With hybrid DFT (HSE06), we obtain for MgCd2Sb6 [I4122] a calculated minimum direct energy gap of 0.59 eV.
With DFT (r2SCAN), we obtain for Ba2GaPSe2 [#62] a calculated minimum direct energy gap of 1.34 eV.
Calculations on Cu2CdSiS4 [#7] with hybrid DFT (HSE06) yield a calculated minimum direct energy gap of 2.55 eV, a density of 4.20 g/cm³ and an energy above the convex hull of competing phases of 10 meV atom⁻¹. When Cu2CdSiS4 (Pmn21) is measured, the optical gap is 2.52 eV (at an unstated temperature, by diffuse reflectance spectroscopy). When Cu2CdSiS4 (low-temperature, orthorhombic, Pmn21) is measured, the density is 4.2621 g/cm³ (X-ray density).
With hybrid DFT (HSE06), we obtain for hexagonal zinc metatitanate a calculated minimum direct energy gap of 4.88 eV, a density of 5.19 g/cm³ and an energy above the convex hull of competing phases of 25 meV atom⁻¹. Experiment gives ZnTiO3 (R-3) a band gap of 3.06 eV and a density of 5.12 g/cm³ (298 K).
Calculations on Zr3SnO8 [#47] with hybrid DFT (HSE06) yield a calculated minimum direct energy gap of 4.12 eV, a density of 5.72 g/cm³ and an energy above the convex hull of competing phases of 44 meV atom⁻¹.
Calculations on Ca2(O2)Cl2 [C2/m] with hybrid DFT (HSE06) yield a calculated minimum direct energy gap of 5.76 eV.
With hybrid DFT (HSE06), we obtain for NaCu2SiS2F3 [#3] a calculated minimum direct energy gap of 2.41 eV, a density of 2.97 g/cm³ and an energy above the convex hull of competing phases of 79 meV atom⁻¹.
With hybrid DFT (HSE06), we obtain for α-alumina a calculated minimum direct energy gap of 8.10 eV. In experiments on it, the band gap is 8.7 eV (α, single crystal).